- Na2CsNbO4 [I-42m], -2% biaxial strain in the (001) plane: PET-OMAD-S (machine-learned potential) min. optical phonon freq. at Γ (imag. as negative) 83.94 1/cm
- Zn5SSe4 [R3m], ε_biax = +1.2% in the (11-20) plane: DFT-PBEsol (remark: without LO-TO splitting) highest optical phonon frequency at Γ 307 1/cm
- BaMg2P2O8 [P-3]: PET-MAD-S 1.6 (machine-learned potential) (remark: without LO-TO splitting) highest optical phonon frequency at Γ 1167 1/cm
- Bi2Si2O7 [C2/m]: r2SCAN+D3(BJ)-ATM enthalpy of formation -2.27 eV/atom
- YAuInGa4 [P4/mmm]: MS1 density of states N(E) averaged over approximately EF ± 0.2 eV 0.401 states/eV per atom
- LiIrSe2 [R-3m], ε_biax = +3% in the (11-20) plane: DFT-PBEsol E_strain 10.62 meV per atom, average in-plane stress (tensile positive) 3.023 GPa
- C15 NbCr2, +2.4% uniaxial strain parallel to [110]: hybrid DFT (HSE06) (remark: doubtful: this method may have relaxed the cell to another structure than the given one) V/N 13.4 Å^3/atom; vs experimental value: unstrained NbCr2 (Fd-3m): volume = 14.13 Å³/atom (diffraction)
- cubic manganese hexafluorozirconate, ε_biax = +1% in the (001) plane: hybrid DFT (HSE06) net magnetic moment μ 0.62 μB per atom
- lithium hexafluorotitanate [Fm-3m]: PET-MAD-S 1.6 (machine-learned potential) min. optical phonon freq. at Γ (imag. as negative) -228.4 1/cm
- YSc2InN4 [Pmmm]: DFT (r2SCAN) (remark: without LO-TO splitting) highest optical phonon frequency at Γ 620 1/cm
- MoCr8 [I4/mmm]: vdW-DF-cx density of states N(E) averaged over approximately EF ± 0.2 eV 0.715 states/eV per atom
- ZnLaNi2As2 [P-3m1]: BLYP density of states N(E) averaged over approximately EF ± 0.2 eV 0.736 states/eV per atom